Simulation summary

Rh2Bi (Pnma) by r2SCAN+rVV10 -> formation energy 0.02 eV/atom
Ba$_{16}$Cu$_7$LaNpO$_{48}$Te$_7$ (No. 65) by r2SCAN meta-GGA -> density ρ 6.83 g/cm3, E$_{hull}$ (compound itself excluded from the hull) 29 meV per atom, E$_{coh}$ 4.92 eV/atom, D(E$_F$) 0.06 per eV per atom
MnNi$_7$O$_8$ (No. 225), neutral vacant Ni site (Va$_\text{Ni}$), μ_Ni at the Ni-rich limit by r2SCAN+U -> formation enthalpy 1.31 eV
Na$_2$O$_{13}$Si$_6$ (No. 15) by HSE06 hybrid DFT -> computed direct band gap 6.74 eV
GaN$_4$NbSi$_2$ (No. 187) by r2SCAN meta-GGA -> largest local moment 0.07 Bohr magnetons, magnetisation μ$_{0M}$ 0.02 T, absolute spin polarisation at the Fermi level 15 %
AgO$_3$Ta (No. 148) by r2SCAN meta-GGA -> formation energy -2.21 eV/atom
O$_7$RbTl$_3$V$_2$ (No. 156) by r2SCAN meta-GGA -> computed band gap E$_g$ 3.12 eV
pyrochlore Gd$_2$O$_7$Sn$_2$ by r2SCAN meta-GGA -> largest local moment 6.85 Bohr magnetons, magnetisation μ$_{0M}$ 0.00 T, energy by which FM order is favored over the best competing order -3 meV per magnetic atom [lab value: ordered moment 6 μB (pyrochlore, for Gd, 0.1 K, powder neutron diffraction)]
Ca3V12O29(BO3) (P1) by HSE06 hybrid DFT (remark: the magnetic order is undecided) -> largest local moment 1.46 Bohr magnetons, magnetisation μ$_{0M}$ 0.09 T, energy by which FM order is favored over the best competing order 0.3 meV per magnetic atom
RhTe$_5$Ti$_3$ (No. 186) by r2SCAN+rVV10 -> density ρ 6.92 g/cm3, E$_{hull}$ (compound itself excluded from the hull) 135 meV per atom, E$_{coh}$ 4.37 eV/atom, D(E$_F$) 0.35 per eV per atom
SrLa7Zr6N14 (R-3), compare: mixture by RPBE against the same mixture relaxed again -> RPBE energy relative to the mixture of competing phases 44 meV per atom
O$_3$SbTl (No. 198) by HSE06 hybrid DFT -> computed direct band gap 1.60 eV
B$_3$C$_3$LiMg (No. 167) by HSE06 hybrid DFT -> computed direct band gap 0.34 eV
CN$_2$Sr (No. 140) by HSEsol -> computed band gap E$_g$ 4.19 eV
Ag$_2$Sc$_3$Zn$_2$ (No. 12) by r2SCAN meta-GGA -> computed band gap E$_g$ 0.00 eV
(013) Ho₂Ni₂Cu surface (Immm), no spin by r2SCAN meta-GGA -> work function φ 3.27 eV